DFT results

compound; symmetry; theory; result; experiment
rock-salt EuS; Fm-3m; vdW-DF3-opt2; "rigidity modulus μ of the isotropic aggregate 42.8 GPa; E_iso 104 GPa; isotropic Poisson's ratio 0.208; C11 159 GPa; C12 8.9 GPa; C13 8.9 GPa"; C11 130 GPa (ultrasonic velocity), C12 11 GPa (cubic, 77 K)
wurtzite cadmium(II) selenide; P63mc, #186; BLYP; "rigidity modulus μ of the isotropic aggregate 14.8 GPa; E_iso 39.3 GPa; isotropic Poisson's ratio 0.329; C11 59.1 GPa; C12 30.8 GPa; C13 24.2 GPa"; shear modulus 15.29 GPa (polycrystal, 295 K, from pulse-echo speeds of sound), Young's modulus 50 GPa, Poisson's ratio 0.37, C11 74.1 GPa (hexagonal, single crystal, constant electric field), C12 45.2 GPa, C13 39.3 GPa (hexagonal, point group 6mm, single crystal)
sodium trifluoromanganate; Pnma, #62; revTPSS; "rigidity modulus μ of the isotropic aggregate 25.5 GPa; E_iso 67.1 GPa; isotropic Poisson's ratio 0.314; C11 110 GPa; C12 39.5 GPa; C13 49.1 GPa"; -
magnesium ferrite; Imma, #74; r²SCAN; "rigidity modulus μ of the isotropic aggregate 83.3 GPa; E_iso 217 GPa; isotropic Poisson's ratio 0.303"; MgFe2O4 (alloy, Fd-3m): shear modulus 80.1 GPa (ultrasonics at 300 MPa)
LaPdBi; F-43m; BLYP; "rigidity modulus μ of the isotropic aggregate 26.0 GPa; E_iso 68.1 GPa; isotropic Poisson's ratio 0.311; C11 99.9 GPa; C12 40.1 GPa; C13 40.1 GPa"; Young's modulus 83 GPa (half-Heusler, polycrystal, spark plasma sintered, PEM)
fluorite-type strontium dichloride; Fm-3m, #225; optB86b-vdW; "rigidity modulus μ of the isotropic aggregate 14.6 GPa; E_iso 38.8 GPa; isotropic Poisson's ratio 0.331; C11 73.9 GPa; C12 20.4 GPa; C13 20.4 GPa"; shear modulus 14.34 GPa (fluorite, 300 K, Hill average of single-crystal constants, pulse ultrasonic elastic constants), Poisson's ratio 0.328 (fluorite, 300 K, Hill average from single-crystal constants, resonance), C11 68 GPa (fluorite, single crystal, 300 K, ultrasonic), C12 16.4 GPa (195 K, ultrasonic pulse echo)
iron(II) orthosilicate; Pnma, #62; r2SCAN+U; "rigidity modulus μ of the isotropic aggregate 45.7 GPa; E_iso 124 GPa; isotropic Poisson's ratio 0.351; C11 170 GPa; C12 96.4 GPa; C13 96.3 GPa"; shear modulus 50.7 GPa (295 K, Voigt-Reuss-Hill average of measured elastic constants), Young's modulus 141 GPa (296 K, from the bulk modulus and Poisson's ratio measured by Chung), Poisson's ratio 0.336 (300 K, isotropic, derived from measured elastic moduli)
Cu3SbSe4; I-42m, #121; LAK; "rigidity modulus μ of the isotropic aggregate 24.4 GPa; E_iso 63.9 GPa; isotropic Poisson's ratio 0.311; C11 78.7 GPa; C12 45.9 GPa; C13 45.6 GPa"; shear modulus 19 GPa (298 K), Young's modulus 53 GPa (298 K), Poisson's ratio 0.3 (polycrystal, 96.6% dense, 295 K, from measured sound velocities)